Computed values

ordered In0.5Al0.5P [P-4m2], (001) biaxial strain, ε = -1%; PW91; calculated band gap: 1.58 eV [experiment: In0.5Al0.5P (zincblende random alloy, F-43m): smallest direct gap 2.6 eV (film, low-temperature optical absorption)]
Li2PdO2 [Immm], +3% biaxial strain in the (100) plane, other dimensions held; B3LYP+D3(BJ); calculated band gap: 3.31 eV